HSE06@PBE gives HgZn<sub>5</sub>S<sub>6</sub> (space group Pm) (at the lattice parameters of HgZn<sub>5</sub>Se<sub>6</sub>) a theoretical E<sub>g</sub>^dir of 1.886 eV.

DFT (LDA) predicts that ordered Sn<sub>0.125</sub>Ge<sub>0.125</sub>Si<sub>0.75</sub> (space group R3m) has a theoretical E<sub>g</sub>^dir of 0.207 eV.

PBEsol0 predicts that La<sub>4</sub>ZnAs<sub>4</sub>O (space group P-43m) (+3% equibiaxial strain in (001), other strain components zero) has a theoretical E<sub>g</sub>^dir of 1.097 eV.

TPSS predicts that a two-dimensional structure of lead(II) iodide (under an in-plane biaxial strain of -1%) has a theoretical E<sub>g</sub>^dir of 3.033 eV.

rVV10 predicts that nickel phosphorus trisulfide (space group C2/m) has a theoretical E<sub>g</sub>^dir of 0.852 eV. In experiments on NiPS3 (C2/m), the band gap is 1.6 eV.

DFT (PBEsol) predicts that K2MgH4 (space group I4/mmm) (+3.6% biaxial strain in the (001) plane, other dimensions held) has a theoretical E<sub>g</sub>^dir of 3.678 eV.

DFT (LDA) predicts that PbLa<sub>2</sub>TiO<sub>6</sub> (space group R32) (at p = 6 GPa) has a theoretical E<sub>g</sub>^dir of 1.429 eV.

GW (G0W0 from PBE) gives MoSSe (space group P-3m1) a theoretical E<sub>g</sub>^dir of 1.974 eV.

DFT (PBEsol) gives W<sub>2</sub>MoO<sub>9</sub> (space group Cmmm) (+1.2% axial strain in the [010] direction) a theoretical E<sub>g</sub>^dir of 0.978 eV.

HSE06@PBE gives rubidium bromide (space group Pm-3m) a theoretical E<sub>g</sub>^dir of 5.825 eV. When RbBr (Fm-3m) is measured, the band gap is 7.5 eV (at an uncertain temperature).

DFT (PBE) gives ordered Zr<sub>0.5</sub>Ti<sub>0.5</sub>O<sub>2</sub> (space group I-4m2) a theoretical E<sub>g</sub>^dir of 2.616 eV. In experiments on Zr0.5Ti0.5O2 (alloy, Pbcn), the band gap is 3.65 eV (diffuse reflectance at room temperature).

DFT (PBE) predicts that BaB<sub>2</sub>ZrO<sub>6</sub> (space group R-3) (-3% biaxial strain parallel to (0001)) has a theoretical E<sub>g</sub>^dir of 4.767 eV.

HSE06+D3(BJ) predicts that lanthanum copper oxytelluride (space group P4/nmm) has a theoretical E<sub>g</sub>^dir of 2.171 eV. Experiment gives LaCuOTe (P4/nmm) a band gap of 2.4 eV (powder, optical measurement).

DFT (PBE) predicts that cristobalite-type germania (space group P4<sub>1</sub>2<sub>1</sub>2) has a theoretical E<sub>g</sub>^dir of 3.267 eV. Experiment gives GeO2 (rutile, P42/mnm) a band gap of 4.68 eV (10 K, optical absorption).

GW (G0W0 from PBE) predicts that Ga2AlP3 (space group I-4m2) (at 2 GPa) has a theoretical E<sub>g</sub>^dir of 2.462 eV.

HSE06@PBE predicts that ordered MgGe<sub>0.5</sub>Si<sub>0.5</sub>N<sub>2</sub> (space group Pc) (+1.5% axial strain in the [001] direction) has a theoretical E<sub>g</sub>^dir of 4.697 eV.

GW (G0W0 from PBE) gives ordered Ge<sub>0.5</sub>Si<sub>0.5</sub>O<sub>2</sub> (space group Cmmm) (at the lattice parameters of TiSiO<sub>4</sub>) a theoretical E<sub>g</sub>^dir of 4.348 eV.

HSE06@PBE predicts that NaLiB2F8 (space group Amm2) has a theoretical E<sub>g</sub>^dir of 10.71 eV.

GW (G0W0 from PBE) predicts that InBN<sub>2</sub> (space group P3m1) has a theoretical E<sub>g</sub>^dir of 1.293 eV.

PBE0@PBE predicts that ordered Sn<sub>0.25</sub>Ge<sub>0.75</sub>S<sub>0.5</sub>Se<sub>0.5</sub> (space group Pm) (+2.4% biaxial strain parallel to (001)) has a theoretical E<sub>g</sub>^dir of 2.148 eV.

vdW-DF predicts that MgB2I8 (space group P-3m1) has a theoretical E<sub>g</sub>^dir of 0.888 eV.

hybrid DFT (HSE06) predicts that ordered Sn<sub>0.25</sub>Si<sub>0.75</sub> (space group P-4m2) has a theoretical E<sub>g</sub>^dir of 1.085 eV.

PBE0 gives NaY<sub>2</sub>CuS<sub>4</sub> (space group Cmcm) a theoretical E<sub>g</sub>^dir of 2.662 eV.

DFT (r2SCAN) gives Ba<sub>2</sub>SrWO<sub>6</sub> (space group R-3) (-0.5% axial strain in the [0001] direction) a theoretical E<sub>g</sub>^dir of 3.442 eV.